{"compound": "CdSiP2", "space_group": "I-42d", "system": "-1.6% uniaxial strain along [110]", "method": "HSE06", "cell volume per atom [Å³ per atom]": 21}
{"compound": "CrCa2N3", "space_group": "P-1", "method": "HISS", "cell volume per atom [Å³ per atom]": 13, "experiment": "volume 13.78 Å³/atom (173 K, diffraction)"}